DFT results

According to DFT-PBEsol, tetragonal Hf3NbCN3 [P4/mmm] has a frequency of the lowest Γ-point optical mode (negative values denote imaginary frequencies) of 104.8 cm^-1, an e-ph resistivity at 300 K (I ∥ ab) of 15.23 uOhm cm, a phonon contribution to the c-axis resistivity at 300 K of 24.99 uOhm cm, a λep of 0.817 and an electron mean free path at 300 K of 4.426 nm.
According to PET-OMAD-S (machine-learned potential), orthorhombic As2Al2N3P [Pmm2] (remark: without LO-TO splitting) has a top zone-centre optical mode of 670 cm^-1.
At the WC level, monoclinic ScTaO4 [P2_1/c] (remark: doubtful: it includes the strain energy of another functional's geometry) shows a heat of formation of -3.23 eV atom⁻¹.
At the r2SCAN+D3(BJ)-ATM level, Ga [Cmcm] shows an average volume per atom of 17.8 Å3/atom. In experiments on it, the volume is 18.68 Å³/atom (257 K, diffraction).
According to DFT-PBEsol, NaMnSb [P4/nmm] has an average volume per atom of 24.6 Å3/atom.
At the DFT (LDA) level, MgScNS [P4/mmm] (remark: without LO-TO splitting) shows a top zone-centre optical mode of 480 cm^-1.
At the DFT-r2SCAN level, rhombohedral TaP [R3m] shows a (ρλ)_ab of 12.30 10⁻¹⁶ Ω m² and a c-axis resistivity scaling figure of merit (ρ0λ) of 24.57 10⁻¹⁶ Ω m².
According to DFT (LDA), monoclinic Sn3Zn3Te5Se [Cm] (remark: doubtful: it includes the strain energy of another functional's geometry) has a heat of formation of -0.22 eV atom⁻¹.
At the TM level, MgZrIrIn [F-43m] shows a heat of formation of -0.51 eV atom⁻¹.
According to vdW-DF-cx, orthorhombic Al4P2AsSb [Amm2] (remark: doubtful: it includes the strain energy of another functional's geometry) has a heat of formation of -0.40 eV atom⁻¹.
At the DFT-HSE06 level, orthorhombic Cu2SiSe3 [Imm2] (P = 2 GPa) (remark: doubtful) shows a calculated direct gap Eg,dir of 0.716 eV.
According to rev-vdW-DF2, In2SeI4 [I4/mmm] has a frequency of the lowest Γ-point optical mode (negative values denote imaginary frequencies) of 23.46 cm^-1.
At the DFT-HSE06 level, InNbO4 [F-43m] shows an average volume per atom of 29.1 Å3/atom. Measurements on InNbO4 (P2/c) find a volume of 11.96 Å³/atom (diffraction).
At the DFT-r2SCAN level, orthorhombic Ba2SnO4 [Fddd] shows an average volume per atom of 20.2 Å3/atom. Experimentally, Ba2SnO4 (I4/mmm) has a volume of 16.17 Å³/atom (diffraction).
At the DFT-PBEsol level, TaRu3Ga2 [P4/mmm] (remark: without LO-TO splitting) shows a top zone-centre optical mode of 256 cm^-1.
At the TM level, cubic Ba3InO [Pm-3m] shows an average volume per atom of 32.5 Å3/atom.
At the DFT-HSE06 level, beta-Ti3Au [Pm-3n] shows a heat of formation of -0.35 eV atom⁻¹.
According to DFT-HSE06, tetragonal Rh5Cd [P4/mmm] has a N(E) within ~0.4 eV of EF of 0.818 states/eV per atom.
At the BEEF-vdW level, monoclinic HfSe2Br2 [C2/m] shows a conduction-band effective mass of 0.79 m0.
At the DFT-HSE06 level, tetragonal CoNi2Al3 [P4/mmm] (remark: doubtful: it includes the strain energy of another functional's geometry) shows a heat of formation of -0.64 eV atom⁻¹.
According to DFT-PBEsol, tetragonal Hg2ZnSe2Te [I-4m2] (remark: without LO-TO splitting) has a top zone-centre optical mode of 190 cm^-1.
At the revTPSS level, In4AlSb5 [I-4m2] shows a heat of formation of -0.03 eV atom⁻¹.
At the DFT-HSE06 level, rhombohedral Sc2C3N6 [R-3c] shows a frequency of the lowest Γ-point optical mode (negative values denote imaginary frequencies) of 83.90 cm^-1.
At the DFT-r2SCAN level, tetragonal Zr2SiGeO8 [I-4m2] ((110) in-plane biaxial strain of +1%) shows a strain energy per atom of 2.198 meV/atom and an average in-plane stress (σxx + σyy)/2 (tensile > 0) of 3.077 GPa.
At the DFT-r2SCAN level, rhombohedral Au2Ag3 [R-3m] (keeping the Ni2Ag3 lattice) shows a calculated Eg of 0.00 eV.
At the DFT-r2SCAN level, trigonal MgYAg2Si2 [P-3m1] shows a c-axis resistivity scaling figure of merit (ρ0λ) of 12.33 10⁻¹⁶ Ω m².
At the DFT-r2SCAN level, trigonal TaNbSi2C4 [P3m1] ((10-10) in-plane biaxial strain of -3%) shows a strain energy per atom of 32.22 meV/atom and an average in-plane stress (σxx + σyy)/2 (tensile > 0) of -14.52 GPa.
According to DFT-r2SCAN, monoclinic Ta2Nb2Pt [Cm] has a heat of formation of -0.30 eV atom⁻¹.
According to SevenNet-l3i5 (machine-learned potential), hexagonal NaGaGe [P6_3/mmc] has an average volume per atom of 24.4 Å3/atom.
According to DFT-HSE06, tetragonal Y4Au3Li [P4/mmm] has an average volume per atom of 23.8 Å3/atom.
According to DFT-PBEsol, monoclinic NaLi3Zr2Se6 [C2] (remark: doubtful) has a direction-averaged optical dielectric constant of 8.920 and an isotropically averaged refractive index n(λ → ∞) of 2.987.
According to DFT-PBEsol, rhombohedral BaPbSSe [R3m] has a frequency of the lowest Γ-point optical mode (negative values denote imaginary frequencies) of 47.23 cm^-1, a direction-averaged optical dielectric constant of 8.228, a κl,avg (300 K) of 1.130 W/(m·K), a phonon thermal conductivity perpendicular to the c-axis at 300 K of 1.146 W/(m·K), a c-axis lattice thermal conductivity at 300 K of 1.097 W/(m·K) and an isotropic average of the lattice thermal conductivity tensor at 300 K in the absence of isotopic disorder of 1.132 W/(m·K).